Simulation summary

- Ba6SSe3Te2 [C2/m]: DSH calculated bandgap 3.08 eV
- As2Mo [C2/m], +3% uniaxial deformation along [001]: MACE-MPA-0 (machine-learned potential) softest optical mode frequency at q = 0 (negative if unstable) 130.2 1/cm
- Ni5Ta [P-62m], ε = -4.5% along [0001], all other strain components zero: PBEsol (remark: without LO-TO splitting) ω_max(Γ) 358 1/cm
- CrCuSe4 [P2/m]: r2SCAN ρ 5.660 g/cm³, mean nearest-neighbour (NN) spacing 2.413 Å, unit-cell parameter a 5.134 Å, b 3.626 Å, lattice constant c 6.807 Å, conventional unit cell angle β 92.57 deg
- AlAuInSc [Pmmm]: PBEsol softest optical mode frequency at q = 0 (negative if unstable) 57.01 1/cm
- MgO [R3m]: r2SCAN volume 11.8 A^3/atom; vs expt.: MgO (Fm-3m): volume 9.44 Å³/atom (diffraction)
- AlB5N6 [P3m1], at a pressure of 10 GPa: PET-OMat-S (machine-learned potential) volume 6.5 A^3/atom
- NiAs-type STi, -0.8% isotropic strain within the (10-10) plane: HSE06 (remark: without LO-TO splitting) ω_max(Γ) 362 1/cm
- Cd8S6SeTe [R3m]: PET-OMAD-S (machine-learned potential) (remark: without LO-TO splitting) ω_max(Γ) 292 1/cm
- LiN3 [R-3m]: LDA calculated lowest direct band-gap energy E_dir 4.013 eV
- ScOBr [C2/m]: r²SCAN+D3(BJ)-ATM volume 19.8 A^3/atom; vs expt.: ScOBr (Pmmn): volume 20.36 Å³/atom (293 K, diffraction)
- AuNi2Y3 [P4/mmm], in the unit cell of Y3Ni2Cu: PBEsol softest optical mode frequency at q = 0 (negative if unstable) 55.23 1/cm
- Ca3GaZn2 [P4/mmm], -1% isotropic strain within the (100) plane: HSE06 softest optical mode frequency at q = 0 (negative if unstable) 81.40 1/cm
- HfO6Pb2Ti [P4mm]: WC direction-averaged hole mass mh (harmonic mean) 0.524 m_0
- Al2BP3 [I-4m2], under +4.5% shear between [001] and [110]: PBEsol calculated lowest direct band-gap energy E_dir 0.840 eV
- AuK4P2Rb [R-3m]: PBEsol (remark: doubtful) direction-averaged hole mass mh (harmonic mean) 1.535 m_0